cubic BAs (F-43m) (-1.6% biaxial strain in the (001) plane) was studied in DFT-PBEsol, where its volume equals 13 Å³/atom. When unstrained BAs (F-43m) is measured, the volume is 13.63 Å³/atom (diffraction).
Within GFN1-xTB (tight binding), trigonal CSi3 (#156) ((0001)-plane biaxial strain: -1.2%) is found to have a volume of 16 Å³/atom.
monoclinic Na5InSe2S2 (#4) (-0.5% uniaxial strain parallel to [001]) was studied in DFT-PBEsol, where its volume equals 24 Å³/atom.
Within PET-OMat-S (machine-learned potential), hexagonal Li6NAs (#187) is found to have a volume of 13 Å³/atom.
tetragonal KLaZr2O6 (#121) ((001)-plane biaxial strain: -0.8%) was studied in PET-MAD-S 1.6 (machine-learned potential), where its volume equals 14 Å³/atom.
Within DFT-PBE, orthorhombic BaPbO3 ((001)-plane biaxial strain: +1.6%) is found to have a volume of 17 Å³/atom. Measurements on unstrained BaPbO3 (Imma) find a volume of 15.44 Å³/atom (diffraction).
Mo3SnS5Se3 (P3m1) was studied in GFN1-xTB (tight binding) (remark: doubtful: it relaxed to a cell whose proportions differ from the given one's by over 8%), where its volume equals 18 Å³/atom.
orthorhombic YTaO4 (#60) was studied in MACE-MPA-0 (machine-learned potential), where its volume equals 13 Å³/atom. In experiments on YTaO4 (P2/c), the volume is 12.22 Å³/atom (diffraction).
Within PBE+U, hexagonal Eu10RuHg3 (#194) is found to have a volume of 35 Å³/atom.
trigonal CV2 (#164) was studied in DFT-PBE, where its volume equals 11 Å³/atom. In experiments on CV2 (Pbcn), the volume is 10.99 Å³/atom (diffraction).
fcc Ti (+1.6% uniaxial strain parallel to [110]) was studied in PET-OMat-S (machine-learned potential), where its volume equals 17 Å³/atom. Experimentally, unstrained Ti (P63/mmc) has a volume of 17.64 Å³/atom (diffraction).
Within SevenNet-l3i5 (machine-learned potential), monoclinic Ti4Si3Ge (#10) (+0.8% uniaxial strain parallel to [001]) (remark: doubtful) is found to have a volume of 15 Å³/atom.
Within DFT-PBEsol, Ag3Zn3CdSn (Pmm2) is found to have a volume of 18 Å³/atom.
Within DFT-PBEsol, MgCdZn2S4 (P3m1) (-0.5% biaxial strain in the (0001) plane) is found to have a volume of 21 Å³/atom.
cubic ZrO2 (#225) (at 4 GPa) was studied in DFT-r2SCAN, where its volume equals 11 Å³/atom. Experiment gives ZrO2 (Fm-3m) at ambient pressure a volume of 10.99 Å³/atom (diffraction).
Within MACE-MPA-0 (machine-learned potential), orthorhombic SnSi (#51) ((010)-plane biaxial strain: -2%) is found to have a volume of 27 Å³/atom.
monoclinic SnGeSe2 (#6) was studied in PET-OMat-S (machine-learned potential), where its volume equals 27 Å³/atom.
bcc Cr was studied in DFT (LDA) (remark: doubtful), where its volume equals 11 Å³/atom. In experiments on Cr (Im-3m), the volume is 11.99 Å³/atom (diffraction).
orthorhombic TiNbGe2 (#25) was studied in DFT-PBE, where its volume equals 17 Å³/atom.
Within MACE-MPA-0 (machine-learned potential), monoclinic Pt4Ni4Ge3Si5 (#6) is found to have a volume of 14 Å³/atom.
In3GaP4 (P-43m) (-3% uniaxial strain along [111]) was studied in DFT-PBEsol, where its volume equals 24 Å³/atom.
Within DFT-PBE, trigonal MoHfP2 (#164) is found to have a volume of 16 Å³/atom.
Within DFT-PBEsol, tetragonal SrCu2Sb2 (#129) ((001)-plane biaxial strain: -0.5%) is found to have a volume of 22 Å³/atom.
trigonal C5Si7 (#156) (at 1.5 GPa) was studied in DFT-PBEsol, where its volume equals 12 Å³/atom.
β-Zn2V2O7 (-2.4% uniaxial strain parallel to [100]) was studied in MACE-MPA-0+D3(BJ) (machine-learned potential), where its volume equals 12 Å³/atom. In experiments on unstrained Zn2V2O7 (C2/m), the volume is 12.71 Å³/atom (diffraction).
Ca2AuAlO4 (P4/mmm) was studied in DFT-PBE, where its volume equals 13 Å³/atom.
tetragonal NaFeNb2O6 (#123) (at 2.5 GPa) was studied in PET-OMat-S (machine-learned potential), where its volume equals 13 Å³/atom.
SnZnO2 (P-4m2) was studied in DFT-PBE, where its volume equals 16 Å³/atom.
La-123 (Ba2LaCu3O7) ((001)-plane biaxial strain: +2%) was studied in PET-MAD-S 1.6 (machine-learned potential), where its volume equals 14 Å³/atom.
Within PET-OMat-S (machine-learned potential), orthorhombic La4FeCuO8 (#65) ((010)-plane biaxial strain: -1.6%) is found to have a volume of 14 Å³/atom.
tetragonal Gd2O2Te (#139) was studied in MACE-MPA-0 (machine-learned potential), where its volume equals 20 Å³/atom. Experimentally, Gd2O2Te (I4/mmm) has a volume of 19.67 Å³/atom (diffraction).
monoclinic Sn4Ge3Si5 (#8) was studied in AM05, where its volume equals 28 Å³/atom.